First-principles data

Mn3FeO4 [C2/m]
functional: r2SCAN+U
largest atomic moment: 4.23 μB
magnetisation: 0.13 T
lead of parallel spins over the best other order: -62 meV per magnetic atom

PdRh2NiY4 [R-3m]
functional: GGA-PBEsol
net magnetic moment: 0.00 μB/atom

SnYKS4 [P21]
functional: HSEsol
formation energy: -1.36 eV/atom

MoNb4ScB12 [P6/mmm]
functional: r²SCAN
bulk modulus: 280 GPa

AuBiPbS3 [R3m]
functional: rev-vdW-DF2
volume: 28.1 Å³/atom

YTlTe2 [R-3m]
functional: r²SCAN
bulk modulus: 34 GPa

RbFeF6 [R-3], (11-20) surface
functional: r2SCAN+U
ionization energy: 9.71 eV

NaCu3TiSe4 [P-43m], temperature: 300
functional: r²SCAN
lattice thermal conductivity in its best direction at 300 K by the Boltzmann equation in r2SCAN: 1.60 W/(m K)
mean lattice thermal conductivity with one isotope of each element at 300 K by the Boltzmann equation in r2SCAN: 1.61 W/(m K)
share of the heat-carrying phonons' scattering that is by four-phonon collisions at 300 K by the Boltzmann equation in r2SCAN: 14.4 %
free path beyond which half of the heat is carried at 300 K by the Boltzmann equation in r2SCAN: 12.1 nm
lattice thermal conductivity along a at 300 K by the Boltzmann equation in r2SCAN: 1.60 W/(m K)
lattice thermal conductivity along b at 300 K by the Boltzmann equation in r2SCAN: 1.60 W/(m K)

PdYGeSi [Cmcm]
functional: r2SCAN+rVV10
net magnetic moment: 0.00 μB/atom

Mg3Pb2Sr2Tl2Ge4Se16 [I-42d], temperature: 300
functional: r²SCAN
lattice thermal conductivity along c at 300 K by the Boltzmann equation in r2SCAN: 0.33 W/(m K)

Sr2YFeO6 [P21/c]
functional: r2SCAN+U
net magnetic moment: 0.00 μB/atom

AlGaSb2 [P-4m2]
functional: r²SCAN
computed least direct gap: 0.89 eV

barium diazenide [C2/c]
functional: r²SCAN
net magnetic moment: 0.00 μB/atom

SnCdCs2 [P42/m]
functional: HSE
computed band gap: 1.06 eV

NbZrBiPbO7 [P41]
functional: r2SCANh
net magnetic moment: 0.00 μB/atom

W4Ta3B2 [Cmmm]
functional: r²SCAN
formation energy: -0.43 eV/atom

TaAu2 [P6/mmm]
functional: r2SCAN+rVV10
bulk modulus: 218 GPa

Sc8O [P-3m1]
functional: r²SCAN
volume: 21.8 Å³/atom

ζ-divanadium pentoxide
functional: r2SCAN+rVV10
formation energy: -2.48 eV/atom
experiment: V2O5 (Pmmn): formation enthalpy -1551.3 kJ/mol (298 K)

GeSi2H4 [P21/c], start: r²SCAN
functional: GW (G0W0@r2SCAN)
computed band gap: 3.17 eV

ZrCoGe [Pnma], (112) surface
functional: r²SCAN
surface energy: 1.98 J/m2

copper(I) ferrite [Pna21]
functional: r2SCAN+U
net magnetic moment: 0.00 μB/atom
experiment: CuFeO2 (delafossite, rhombohedral, R-3m): saturation moment per atom 1.25 μB (powder, in a saturating field, 8 K, pulsed-field magnetization)

AlLi2BS4 [I-4], temperature: 300, mass of: B, mass: 27.0
functional: Boltzmann equation in r2SCAN, with B's mass set to 27
mean lattice thermal conductivity at 300 K by the Boltzmann equation in r2SCAN, with one element's mass changed: 14.19 W/(m K)
lattice thermal conductivity in its best direction at 300 K by the Boltzmann equation in r2SCAN, with one element's mass changed: 16.03 W/(m K)
lattice thermal conductivity in its worst direction at 300 K by the Boltzmann equation in r2SCAN, with one element's mass changed: 13.28 W/(m K)
ratio of the best direction's lattice thermal conductivity to the worst's at 300 K by the Boltzmann equation in r2SCAN, with one element's mass changed: 1.21
mean lattice thermal conductivity with one isotope of each element at 300 K by the Boltzmann equation in r2SCAN, with one element's mass changed: 14.52 W/(m K)
mean width of the phonons, as a share of their frequency, at 300 K by the Boltzmann equation in r2SCAN, with one element's mass changed: 0.86 %

Zn2HgTe3 [Cc], (1 0 1)-oriented surface
functional: r²SCAN
surface energy: 0.25 J/m2